Simulation summary

[r2SCAN+U] Co1 F4 K1 (Cmcm): computed minimum direct band gap = 2.78 eV
[r2SCAN0] huntite-type ErAl3(BO3)4 (remark: 4f levels left out): computed minimum direct band gap = 8.88 eV
[DFT-HSE06] Ca1 O4 Ta2 (Pmc21): computed minimum direct band gap = 2.65 eV
[HSEsol] Cd1 Mg4 S5 (R-3m): computed minimum direct band gap = 3.43 eV, density ρ = 3.46 g cm⁻³, formation energy with respect to competing phases = 30 meV per atom
[DFT-HSE06] Cs2 Te1 (P42/mnm): computed minimum direct band gap = 2.02 eV; vs experimental value: Cs2 Te1 (Pnma): band gap 3.2 eV (p-type)
[r2SCAN+rVV10] TaO2Cl (Cmcm): computed minimum direct band gap = 2.70 eV
[DFT-HSE06] N3 V1 Zn2 (Cmc21): computed minimum direct band gap = 2.52 eV; vs experimental value: N3 V1 Zn2 (alloy, P63mc): band gap 2.15 eV (film, optical transmittance edge)
[DFT-PBE] Ni1 O4 W1 (P42/m): computed minimum direct band gap = 0.54 eV; vs experimental value: Ni1 O4 W1 (P2/c): smallest direct gap 3.0 eV (nanostructure, UV-Vis-NIR absorbance)
[r2SCAN+U] La2TiVO6 (R-3): computed minimum direct band gap = 1.10 eV
[DFT-HSE06] Cs4 S3 Sr1 (Cmc21): computed minimum direct band gap = 3.21 eV
[DFT-HSE06] Bi1 Cs1 Se2 (R-3m): computed minimum direct band gap = 2.05 eV
[DFT-HSE06] Cu3 S3 Sc1 (R-3): computed minimum direct band gap = 2.21 eV; vs experimental value: Cu3 S3 Sc1 (trigonal, P-3): band gap 1.86 eV (thermal gap from conductivity)
[DFT-HSE06] Au1 Rb1 S1 (C2/c): computed minimum direct band gap = 2.82 eV
[r2SCAN+rVV10] Mn1 O1 (I-4m2): computed minimum direct band gap = 0.57 eV
[DFT-HSE06] Bi1 Cs5 Sn1 Te3 (P1): computed minimum direct band gap = 1.09 eV, density ρ = 3.99 g cm⁻³
[DFT-HSE06] Au2 Br6 Cl1 Rb1 (Cc): computed minimum direct band gap = 1.69 eV